Simulation summary

HgZn3S4 [#31] / r²SCAN+rVV10 / computed energy gap: 1.8 eV
MoBe8Sn4Si3As16 [#82] / HSE / computed energy gap: 1.2 eV
BaMg3GeN4 [#2] / HSE / computed energy gap: 3.7 eV
CdZnGa4S8 [#81] / HSE / computed energy gap: 3.5 eV
Sr2Pt5Cu5 [Cmmm] / r²SCAN / computed energy gap: 0.0 eV
SnBr2 (tin(II) bromide) [#62] / HSE / computed energy gap: 3.1 eV [expt.: band gap = 3.4 eV (powder, 300 K, diffuse reflectance)]
Be8Si8SbAs3P12 [#5] / HSE / computed energy gap: 1.5 eV
PbGa2Te4 [#66] / HSE / computed energy gap: 1.3 eV
InGa3O6 [Cm] / HSE / computed energy gap: 3.4 eV [expt.: (In0.25Ga0.75)2O3 (alloy): band gap = 4.55 eV (PLD film)]
BaS3 (barium trisulfide) [#113] / HSE / computed energy gap: 2.5 eV [expt.: BaS3 (P-421m): band gap = 2.51 eV (nanostructure, diffuse reflectance)]
Cd2Sn2Sb3P [#5] / HSE / computed energy gap: 0.3 eV
CuMg2InSe4 [Pmn21] / r²SCAN / computed energy gap: 1.1 eV
PbLa2Se4 [#122] / G0W0 with spin-orbit coupling / computed energy gap: 2.2 eV [expt.: PbLa2Se4 (I-43d): band gap = 1.26 eV (p-type)]
In7Te10 [R32] / DD-r²SCANH with spin-orbit coupling / computed energy gap: 1.8 eV
PbBr2 (lead(II) bromide) [#164] / HSE / computed energy gap: 3.2 eV [expt.: PbBr2 (Pnma): band gap = 4.1 eV (8 K, two-photon excitation spectroscopy)]
Ba2SrSeO6 [Fm-3m] / DD-r²SCANH with spin-orbit coupling / computed energy gap: 5.8 eV
chalcopyrite InAlAs2 / r²SCAN / computed energy gap: 1.3 eV
Tl2B2Se7 [C2/c] / HSE / computed energy gap: 2.1 eV
MgHgB4C16N16 [#164] / HSE06+D3 / computed energy gap: 6.4 eV
wolframite-type ScNbO4 [P2/c] / HSE / computed energy gap: 5.1 eV [expt.: band gap = 4.8 eV (monoclinic wolframite-type, powder, UV-vis diffuse reflectance)]
Mg3AuAl4(HPO4)4(PO4)4·8H2O [#1] / r²SCAN / computed energy gap: 1.4 eV
Ba2B2O5 (barium pyroborate) [#14] / HSE / computed energy gap: 5.7 eV
Hg3BeTe4 [#121] / r²SCAN+rVV10 / computed energy gap: 0.5 eV
Ho6WO12 [#148] / HSE (remark: 4f levels left out) / computed energy gap: 4.4 eV
In2TeS2 [R3m] / HSE / computed energy gap: 1.5 eV
AgCuS [Pnma] / HSE / computed energy gap: 1.2 eV [expt.: AgCuS (room-temperature orthorhombic (beta), Cmc21): band gap = 0.9 eV (optical diffuse reflectance)]
CaSnN2 [Pna21] / HSE / computed energy gap: 2.5 eV [expt.: CaSnN2 (R-3m): band gap = 2.3 eV (UV-vis diffuse reflectance)]
NaAlSe2 [#140] / DD-r²SCANH with spin-orbit coupling / computed energy gap: 4.1 eV
Cu2BeSiS4 [I-4] / HSE / computed energy gap: 3.1 eV
Cu2ZnSnS4 [I-42m] / HSE06 with spin-orbit coupling / computed energy gap: 1.1 eV
MgHg4Te5 [#156] / HSE / computed energy gap: 0.3 eV
ZnVB4C16N16 [#164] / HSE / computed energy gap: 3.2 eV